First-principles data

Calculations on the (010) surface of NaC (space group Immm) (10.8 Å film) with r2SCAN meta-GGA yield an ionization potential (IP) of 5.38 eV.

With r2SCAN meta-GGA, we obtain for a neutral Zn-on-Ca antisite in CaZnSbH (space group P3m1) (36-atom cell, from the pure elements) a formation energy of 3.72 eV.

In experiments on bulk NbO2 (I41/a), the band gap is 0.88 eV. With r2SCAN meta-GGA, we obtain for the (001) surface of NbO$_{2}$ (space group P2$_{1}$/c) (10.1 Å film) a calculated band-gap energy of 0.65 eV.

With DFT (PBEsol), we obtain for the (110) surface of AlGaFe (space group I4mm) (10.7 Å film) a largest on-site spin moment of 1.687 μB.

Calculations on PbSn$_{3}$Co$_{8}$Mn$_{4}$ (space group Pm$\bar{3}$m) with DFT (PBEsol) yield an energy relative to the composition-weighted average of MnCo$_{2}$Sn and MnCo$_{2}$Pb in their Fm$\bar{3}$m forms of 0.928 meV/atom.

With rigid-ion Morse (force field), we obtain for the (001) surface of Ba2MgO3 (space group C2/c) (18.7 Å film) a surface energy γ of 0.91 J/m^2.

With DFT (PBEsol), we obtain for the neutral V$_\text{Ca}$ defect in Pd$_{9}$ZrCa$_{2}$ (space group P4/mmm) (24-atom cell) a density of electronic states g(E) within roughly 0.4 eV on either side of the Fermi level of 0.798 states/eV per atom.

Calculations on the (111) surface of Na2PdH6 (space group Fm-3m) (8.3 Å film) with r2SCAN-L yield a calculated band-gap energy of 3.46 eV.

With DFT (PBEsol), we obtain for La$_{8}$Te$_{3}$S$_{9}$ (space group C2) a heat of formation of -1.94 eV per atom.

With HSE06 hybrid DFT, we obtain for the Mo$_\text{Ta}$ defect in VTaN (space group P3m1) (1 in 9) a substitution energy of 1.11 eV.

With DFT-LDA, we obtain for the (110) surface of InCoIrHf (space group F$\bar{4}$3m) (4.5 Å film) (remark: doubtful) a density of electronic states g(E) within roughly 0.2 eV on either side of the Fermi level of 0.540 states/eV per atom.

In the lab, KN3 (I4/mcm) shows a volume of 16.62 Å³/atom (diffraction). Calculations on tetragonal KN$_{3}$ with DFT (PBEsol) yield a cell volume per atom of 16.2 Å3/atom.

With DFT-LDA, we obtain for the neutral Ti$_\text{Y}$ defect in TiYMg$_{6}$ (space group P4/mmm) (32-atom cell) a density of electronic states g(E) within roughly 0.4 eV on either side of the Fermi level of 0.975 states/eV per atom, a spin polarisation near the Fermi level of 0.89 %, a net spin magnetisation per cell of 4.114 μB and a largest on-site spin moment of 0.605 μB.

With rev-vdW-DF2, we obtain for a 2D slab of V$_{3}$S$_{2}$ (space group I4/mmm) (1 layer) a calculated band-gap energy of 0.00 eV.

With r2SCAN meta-GGA, we obtain for Cs2Li2ThSe4 (space group C2/m) a cell parameter a of 15.95 Å, a lattice constant b of 4.396 Å and a cell length c of 8.322 Å.

With BEEF-vdW, we obtain for Rh substituting for Co (site 2 of 4) in TaNb2MoCo8 (space group P3m1) (1 in 24) (remark: doubtful: it includes the strain energy of another functional's geometry) a substitution energy of 0.00 eV.